At the PBEsol level, CsGa7 (R-3m) shows an average volume per atom of 23 Å³/atom. In experiments on it, the volume is 22.97 Å³/atom (diffraction).